PET-MAD-S 1.6 (machine-learned potential) gives Co1 Si2 Zr2 (space group C2/m) (under uniaxial strain of +1.6% in the [010] direction) a V/N of 16.0 Å³ per atom.

PET-OMat-S (machine-learned potential) gives Al2 As3 Ga1 (space group P3m1) (+1.6% biaxial strain parallel to (11-20)) a V/N of 24.2 Å³ per atom.

LDA predicts that Co2 Cu2 In2 Ti1 Zr1 (space group P-4m2) (+1.6% biaxial strain parallel to (110)) has a V/N of 14.5 Å³ per atom.

r²SCAN gives A15 Nb3Sb (-1.2% biaxial strain parallel to (110)) a V/N of 18.2 Å³ per atom. Experiment gives unstrained Nb3Sb (Pm-3n) a volume of 18.24 Å³/atom (diffraction).

HSE06 gives Ag2 Mg1 S3 Se1 Si1 (space group Cm) a V/N of 22.7 Å³ per atom.

optPBE-vdW predicts that MgY3N (space group Pmmm) has a V/N of 23.7 Å³ per atom.

PET-OMat-S (machine-learned potential) gives Ge1 I1 Na1 O6 (space group P312) (-2% biaxial strain parallel to (0001)) a V/N of 12.8 Å³ per atom.

PBEsol predicts that Au3 Ca6 Pd1 Sb2 (space group Immm) has a V/N of 24.2 Å³ per atom.

HSE06 gives Ga3 In1 P2 Sb2 (space group P-4m2) (-1% biaxial strain parallel to (001)) a V/N of 25.5 Å³ per atom.

HSE06 predicts that Co2 Sn1 Zn1 (space group Fm-3m) (+2.4% biaxial strain parallel to (110)) (remark: doubtful) has a V/N of 15.7 Å³ per atom.

MACE-MPA-0 (machine-learned potential) predicts that LuAlTa2O8 (space group Imm2) has a V/N of 11.8 Å³ per atom.

SCAN+rVV10 gives spinel magnesium orthosilicate (+2% biaxial strain parallel to (110)) a V/N of 9.5 Å³ per atom. As measured, unstrained Mg2SiO4 (Fd-3m) has a volume of 9.36 Å³/atom (diffraction).

PBEsol predicts that Ga3Sb2N (space group Cmc21) has a V/N of 21.1 Å³ per atom.

optB86b-vdW predicts that LiCuSi4P6 (space group Cm) has a V/N of 18.5 Å³ per atom.

BLYP predicts that Pb4 Sn1 Te5 (space group I4/mmm) has a V/N of 37.9 Å³ per atom.

HSE06 gives rhombohedral Bi (space group R-3m) (-0.8% biaxial strain in the (11-20) plane) a V/N of 35.6 Å³ per atom. Experiment gives unstrained Bi (R-3m) a volume of 35.39 Å³/atom (diffraction).

SCAN+rVV10 gives SnP (space group C2/m) a V/N of 25.6 Å³ per atom.

PBEsol predicts that Ag1 H6 Li1 Na1 Rh1 (space group P3m1) has a V/N of 11.3 Å³ per atom.

rev-vdW-DF2 predicts that Zr4IrCu (space group Cmmm) has a V/N of 19.1 Å³ per atom.

HISS gives W2RuAg (space group Cmmm) a V/N of 15.0 Å³ per atom.

PET-OMat-S (machine-learned potential) gives TiNiSi4 (space group C2/m) a V/N of 14.8 Å³ per atom.

HISS predicts that Ga2 Pt1 Rh3 (space group P2/m) (+3% biaxial strain parallel to (001)) has a V/N of 14.2 Å³ per atom.

PBEsol+D3 gives Ag1 Br6 Ca2 Li1 (space group R3) a V/N of 26.8 Å³ per atom.

r²SCAN gives Cl4 K1 Na2 Tl1 (space group P2/m) a V/N of 26.9 Å³ per atom.